{"compound": "Sc₂TiC₂ (scandium titanium carbide)", "space_group": "C2/c", "system": "constrained to the Sc₂VC₂ lattice", "method": "HSE06 hybrid DFT", "calculated Eg [eV]": 0.00}
{"compound": "Mg₂HgZn₂O₅ (magnesium mercury zinc oxide)", "space_group": "R3m", "system": "at a pressure of 12 GPa", "method": "HSE06 hybrid DFT", "calculated Eg [eV]": 1.30}
{"compound": "ScKSe₂ (scandium potassium selenide)", "space_group": "R3m", "method": "MN12-L", "calculated Eg [eV]": 1.21}
{"compound": "AgBC4N4", "space_group": "P-43m", "method": "ωB97X", "calculated Eg [eV]": 11.20}
{"compound": "intermetallic BaLaZnIn₃", "space_group": "P3m1", "method": "HSE06 hybrid DFT", "calculated Eg [eV]": 0.00}
{"compound": "Zn₂HgAsI₃", "space_group": "Pm", "system": "(010) biaxial strain, ε∥ = +2.4%, ε⊥ = 0", "method": "AM05", "calculated Eg [eV]": 0.80}
{"compound": "FeSi-type RuSi", "space_group": "P2₁3", "system": "uniaxial strain ε = +3% along [001]", "method": "HISS", "calculated Eg [eV]": 0.81, "experimental value": "unstrained RuSi (P213): band gap = 0.26 eV (electrical transport)"}
{"compound": "Cu2ZnGeTe3S", "space_group": "Cm", "method": "r2SCAN meta-GGA", "calculated Eg [eV]": 0.00}
{"compound": "CsYIn₂Br₆ (cesium yttrium indium bromide)", "space_group": "R3", "method": "r2SCAN meta-GGA", "calculated Eg [eV]": 3.37}
{"compound": "Cu2CdSnSTe3", "space_group": "Cm", "system": "at 1 GPa", "method": "HSE06 hybrid DFT", "calculated Eg [eV]": 0.82}
{"compound": "MgHg₂SSe₂", "space_group": "Cmc2₁", "method": "r²SCANh", "calculated Eg [eV]": 1.31}
{"compound": "wurtzite-derived ZnSiN₂", "system": "+0.5% (001) biaxial strain", "method": "HISS", "calculated Eg [eV]": 5.70}